Computed values

ordered W0.75Mo0.25B2 (space group No. 156) | DFT (PBE) | average volume per atom 9.2 Å^3/atom
Au1 Cd4 Li2 Pt1 (space group No. 160) | PET-OMAD-S (machine-learned potential) | average volume per atom 17.2 Å^3/atom
Bi2 O3 (space group No. 164) | PET-OMAD-S (machine-learned potential) | average volume per atom 15.1 Å^3/atom [lab value: Bi2 O3 (P-421c): volume 16.88 Å³/atom (diffraction)]
Hf5SiN8 (space group F-43m) | PET-OMAD-S (machine-learned potential) | average volume per atom 12.2 Å^3/atom
YIn2GaO6 (space group R3), -2% uniaxial strain along [1-100] | DFT (PBE) | average volume per atom 12.6 Å^3/atom
TaNbC2 (space group P3m1) | DFT (PBEsol) | average volume per atom 11.0 Å^3/atom
ordered Mg0.5Zn0.5O (space group No. 31), uniaxial [010] strain of -1% | MACE-MPA-0 (machine-learned potential) | average volume per atom 12.2 Å^3/atom
HfV3Si8 (space group Amm2), +1.5% uniaxial strain along [001] | rSCAN | average volume per atom 13.9 Å^3/atom
Mg2CdZnO4 (space group R3m) | DFT (PBE) | average volume per atom 10.7 Å^3/atom
Ge1 Mo1 Pd1 (space group No. 129) | rSCAN | average volume per atom 15.8 Å^3/atom
zinc-blende BP | PBE+D3(BJ) | average volume per atom 11.4 Å^3/atom [lab value: volume 11.77 Å³/atom (diffraction)]
HgTiO2Cl2 (space group Pmm2) | vdW-DF-cx | average volume per atom 18.5 Å^3/atom
Ga2PAs (space group Pmn21), -1% biaxial strain in the (001) plane | GFN1-xTB (tight binding) | average volume per atom 23.0 Å^3/atom
O6 Pb1 Sn1 Sr1 Zr1 (space group No. 123), under 7.5 GPa pressure | SevenNet-0 (machine-learned potential) | average volume per atom 13.8 Å^3/atom
C2 Ge1 Pb3 (space group No. 119) | DFT-LDA | average volume per atom 20.7 Å^3/atom
Ge1 S4 Se4 Sn2 Ti1 (space group No. 5) | r2SCAN meta-GGA | average volume per atom 28.6 Å^3/atom
C1 N2 Ti3 (space group No. 12), Immm ordered phase | DFT (PBE) | average volume per atom 9.8 Å^3/atom
Au7 Rb4 Sn2 (space group No. 166), uniaxial [0001] strain of +0.75% | r2SCAN meta-GGA | average volume per atom 30.5 Å^3/atom [lab value: unstrained Au7 Rb4 Sn2 (R-3m): volume 29.88 Å³/atom (diffraction)]
O5 Ta2 (space group No. 12) | RPBE | average volume per atom 18.7 Å^3/atom [lab value: O5 Ta2 (Pmmm): volume 12.73 Å³/atom (diffraction)]
B1 In5 N6 (space group No. 156) | DFT (PBEsol) | average volume per atom 14.0 Å^3/atom
Mo1 Si6 W2 (space group No. 12) | DFT (PBEsol) | average volume per atom 13.4 Å^3/atom
Al2 La1 O6 Y1 (space group No. 121), +2% biaxial strain parallel to (100) | PET-OMAD-S (machine-learned potential) | average volume per atom 10.8 Å^3/atom
Br1 N1 Ti2 (space group No. 187), +1% biaxial strain parallel to (0001) | DFT (PBEsol) | average volume per atom 13.4 Å^3/atom
Nb2 O5 (space group No. 55) | DFT (PBE) | average volume per atom 17.6 Å^3/atom [lab value: Nb2 O5 (C2/c): volume 11.91 Å³/atom (diffraction)]
C1 Hf1 N1 Ti1 (space group No. 123) | DFT (PBE) | average volume per atom 11.2 Å^3/atom
B1 C1 Mo2 (space group No. 119), -2% biaxial strain parallel to (001) | DFT (PBEsol) | average volume per atom 9.9 Å^3/atom
ordered Hf0.5Zr0.5O2 (space group No. 12), C2/m-type order, 25% pairs of dissimilar atoms | PET-OMAD-S (machine-learned potential) | average volume per atom 14.0 Å^3/atom
Nb1 O3 Pb1 (space group No. 221) | MACE-MPA-0 (machine-learned potential) | average volume per atom 14.0 Å^3/atom
SnZnPF (space group P4/mmm) | DFT (PBEsol) | average volume per atom 18.1 Å^3/atom
Mg1 S6 Zn5 (space group No. 156) | PBEsol+U | average volume per atom 19.0 Å^3/atom
As2 Ga2 In1 Sb1 (space group No. 156) | vdW-DF-C09 | average volume per atom 27.3 Å^3/atom
β-GeBr4 | rev-vdW-DF2 | average volume per atom 34.3 Å^3/atom [lab value: volume 34.68 Å³/atom (93 K, diffraction)]